Calculated properties

1. La2BiSbTe2 (P-4m2), neutral Te interstitial, 24-atom cell: DFT-PBEsol theoretical energy gap between occupied and unoccupied states 0.000 eV
2. TbNi2Si2 (I4/mmm): DFT-PBEsol lattice parameter along the a axis 3.915 Å, c-axis length 9.436 Å, calculated density 7.634 g/cm³, nearest-neighbor distance averaged over all atoms 2.426 Å, minimum interatomic distance 2.278 Å [measured: a = 3.958, c = 9.54 Å (diffraction)]
3. MoPd4 (I4/m): HISS DOS within ~0.4 eV of E_F 0.533 states/eV per atom
4. YTi2Ir2 (I4/mmm): DFT-PBEsol mean atomic volume 18.8 Å³/atom
5. CaCuP2, thin film exposing the (100) face, thickness ≈ 10 Å, indices referred to the ordered cell, La substituted for the outermost Ca: DFT (LDA) DOS within ~0.2 eV of E_F 0.445 states/eV per atom, maximum site-projected spin moment 0.000 μB
6. Nb8Ni(1 0 0) slab (I4/mmm), 14.3 Å slab: DFT-PBEsol surface energy 2.78 J/m²
7. Ca3BiO6 (R-3), neutral Bi vacancy (site 2 of 2), 40-atom cell: DFT-r2SCAN mean radial shift ⟨Δr⟩ of the defect's first neighbours (negative if inward) -0.552 Å, largest atomic shift in the host crystal 1.823 Å
8. Hf3Zr3NbN7 (Cm), Cl substituting for N (site 5 of 7), 1 in 21: MACE-MPA-0 (machine-learned potential) energy of substitution 4.23 eV
9. Hf3FeN (Cmcm), Al_{Fe} center, sublattice concentration 1/6: SCAN+rVV10 DOS within ~0.4 eV of E_F 0.582 states/eV per atom
10. stannite Ag2CdSnS4, As_{S} center, sublattice concentration 1/16: DFT-r2SCAN lattice parameter along the a axis 5.738 Å, c-axis length 11.99 Å, ⟨d⟩ from the doped site to its 4 NNs 2.564 Å, change in average atomic volume 0.397 %
11. BaAuIn3 (I4mm), neutral Au_{i} center, vs. pure elements, 25 atoms/cell: WC (remark: doubtful: it includes the strain energy of another functional's geometry) defect formation enthalpy ΔH_f 0.60 eV
12. HfZrS2Te2, Nb substituting for Hf in a sheet, 1 in 6: DFT-HSE06 theoretical energy gap between occupied and unoccupied states 0.000 eV
13. Hf2TaNbGe2(0 0 1) slab (Immm), 14.7 Å slab: DFT-r2SCAN surface energy 1.88 J/m²
14. YNb2B6 (P6/mmm), (10-10) surface, 9.4 Å film: r²SCAN+SOC DOS within ~0.2 eV of E_F 0.335 states/eV per atom
15. tetragonal indium(II) telluride (I4/mcm), I_{Te} center, sublattice concentration 1/16: DFT (LDA) (remark: doubtful: it includes the strain energy of another functional's geometry) energy of substitution -0.13 eV
16. La2Ti3MnB4 (C222): DFT-PBEsol calculated density 5.548 g/cm³, nearest-neighbor distance averaged over all atoms 2.330 Å, lattice parameter along the a axis 5.288 Å, cell parameter along the b axis 11.02 Å, c-axis length 5.339 Å, average distance from Mn to its 4 nearest neighbors 2.105 Å